DFT-PBEsol gives tetragonal Zr5RuFe4 (P4/mmm) (on the lattice of Ti5RuFe4) a calculated energy gap of 0.00 eV.
PET-OMat-S (machine-learned potential) gives orthorhombic HfZr6In (Cmmm) (Cmmm order) a Hill shear modulus of 32.30 GPa, a Hill Young's modulus EH of 85.87 GPa, a highest zone-center phonon frequency of the computed cell of 172.8 cm⁻¹, a ΔE relative to the P4/mmm configuration of 14.51 meV per atom, a Poisson's ratio νH in the Hill approximation of 0.330 and a longitudinal sound velocity vl (polycrystalline) of 4.082 km/s.
hybrid DFT (HSE06) predicts that Cu2SnS2Te (Imm2) has a calculated energy gap of 0.78 eV.
TASK gives rhombohedral Y3ScO6 (R-3) (+1.5% biaxial strain in the (10-10) plane) a calculated energy gap of 6.15 eV.
DFT (r2SCAN) predicts that orthorhombic Sc2TaPO8 (Cmmm) (at 6 GPa) has a hole eff. mass (directional harmonic avg.) of 2.394 m₀.
DFT-PBEsol gives trigonal Sr2CdZnO2Te2 (P3m1) (remark: without LO-TO splitting) a highest optical phonon frequency at Γ of 553 cm⁻¹.
DFT (LDA) predicts that LiAgAlGaS4 (I-4) has a calculated energy gap of 2.39 eV.
MACE-MPA-0 (machine-learned potential) gives tetragonal Rh5Co (P4/mmm) (-3% uniaxial strain along [001], other dimensions held) an E(ε) − E(0) of 16.03 meV per atom and a longitudinal stress in uniaxial tension (+) or compression (−) of -12.79 GPa.
As measured, C4H6N4O3S2 (P-1) has a = 5.318, b = 9.065, c = 9.43 Å (single crystal, single-crystal X-ray diffraction, on the paper's own axes). r2SCAN+D3(BJ) gives triclinic C4H6N4O3S2 (P-1) an a-axis lattice constant of 5.238 Å, a unit-cell edge length b of 8.815 Å, a c of 9.225 Å, a D_calc of 1.857 g cm⁻³ and an average nearest-neighbour interatomic distance of 1.223 Å.
RPA@r2SCAN gives tetragonal YIrSi3 (I4mm) (remark: doubtful: it includes the strain energy of another functional's geometry) a formation energy per atom of -0.75 eV atom⁻¹.
SCAN predicts that KCNS (Pbcm) (+1% uniaxial strain along [100]) (remark: doubtful) has a hole eff. mass (directional harmonic avg.) of 1.465 m₀.
DFT-PBEsol predicts that monoclinic Rb2CdGeSe4 (C2) has a volume per atom of 31.8 Å³ per atom.